DFT results

CoNi2Al3 [Cmmm]
functional: EAM (force field)
average volume per atom: 13 Å³ per atom

tetragonal YScInN₃ [#107]
functional: r2SCAN
calculated smallest direct gap: 1.088 eV

GaF3 [R-3c], neutral Ga vacancy, 32-atom cell
functional: r2SCAN
remark: doubtful
total spin magnetic moment of the cell: 1 μB

hcp Y [#194]
functional: MEAM (force field)
average volume per atom: 33 Å³ per atom
expt.: volume = 33.79 Å³/atom (diffraction)

trigonal InSc₂N₃(112̄0) surface [#156], 6.9 Å thick
functional: HSE06
calculated VBM–CBM gap: 2.3 eV

rhombohedral Li₄Mg₂AuGa(112̄0) surface [#160], 6.9 Å thick
functional: WC
remark: doubtful: it includes the strain energy of another functional's geometry
surface energy σ: 0.9 J/m2

L12 Fe₃Pt [#221]
functional: optB86b-vdW
DOS within ~0.4 eV of E_F: 1.282 states/eV per atom
near-E_F spin polarization: -27.18 %
largest on-site spin moment: 2.572 μB
expt.: ordered moment = 2.7 μB (Cu3Au type, for Fe, 4.2 K, atomically ordered)

monoclinic Ni₂Cu₃(001) surface [#12], 12.0 Å thick
functional: PBE
electron work function: 4.5 eV